Calculated properties

Q: What does r2SCAN+rVV10 give for NaCl-type LaN?
A: The volume is 18 Å^3/atom.
As measured, it has a volume of 18.50 Å³/atom (diffraction).

Q: What does DFT (r2SCAN) give for Na4AlTiSi2O8(PO4) (space group Cc)?
A: The net magnetic moment μ is 0.0 μB/atom.

Q: What does r2SCAN+rVV10 give for Zr2CuSb3 (space group P-4m2, #115)?
A: The compression modulus is 101 GPa.

Task: estimate the DFT (r2SCAN) result for spinel CuRh2S4 (space group Fd-3m, #227).
Answer: modulus of rigidity 37 GPa and E 101 GPa